Calculated properties

- CdMnSe2 [Cm, monoclinic], +0.75% uniaxial strain along [001]: LDA (remark: doubtful) directionally averaged hole effective mass (harmonic mean) 0.362 mₑ
- Cr2SbTe [P-6m2, hexagonal], +1.2% biaxial strain in the (0001) plane: HSE06 largest atomic spin magnetic moment 3.777 Bohr magnetons
- Cl3PSc2 [P4/mmm, tetragonal]: PET-MAD-S 1.6 (machine-learned potential) bulk elastic modulus 67 GPa
- Sb2GaP2As [Cm]: PBE volumetric mass density 4.256 g/cm³, mean distance to the closest neighbouring atom 2.505 Å, a 17.84 Å, lattice constant b 3.852 Å, lattice parameter c 10.24 Å, angle between the a and c axes of the conventional cell 93.82 °
- MoN2Zr [P-6m2, hexagonal]: PET-OMAD-S (machine-learned potential) elastic stiffness c44 58.79 GPa, Poisson's ratio (Voigt–Reuss–Hill average) 0.358, polycrystalline longitudinal elastic wave velocity v_l 6.814 km s⁻¹, isotropic aggregate V_S 3.205 km s⁻¹, θ_D^el 462.2 K
- hafnium silicate [P-6m2, hexagonal], -2% biaxial strain in the (10-10) plane: r2SCAN (remark: without LO-TO splitting) highest optical phonon frequency at Γ 1229 1/cm [experimental value: unstrained HfSiO4 (I41/amd): highest zone-centre phonon 1018 cm⁻¹ (Raman spectroscopy)]
- gallium phosphide, on the lattice of AlP: PBE+D3 theoretical smallest valence-to-conduction band gap at the same k-point 1.686 eV [experimental value: unstrained GaP (F-43m): smallest direct gap 2.76 eV (E0 transition)]
- rock-salt zirconium carbide [Fm-3m, cubic], +4.5% uniaxial strain along [001], other dimensions held: PET-MAD-S 1.6 (machine-learned potential) (remark: without LO-TO splitting) highest optical phonon frequency at Γ 404 1/cm [experimental value: unstrained ZrC (Fm-3m): zone-centre TO phonon 13 THz (zone-centre optical mode, TO and LO not distinguished)]
- GaAlN2 [Cm]: PBE+D3(BJ) (remark: doubtful: it includes the strain energy of another functional's geometry) total energy with respect to the Pm-ordered phase -6.299 meV/atom
- AlN [P63/mmc]: PBEsol+D3 theoretical energy gap 4.69 eV [experimental value: AlN (wurtzite, P63mc): band gap 6.2 eV (298 K)]
- LiScTe2 [R3m, rhombohedral]: SevenNet-0 (machine-learned potential) volume 34.1 A^3/atom
- Cu2O8SSe [Amm2, orthorhombic]: PBEsol net magnetic moment μ 0.17 μB/atom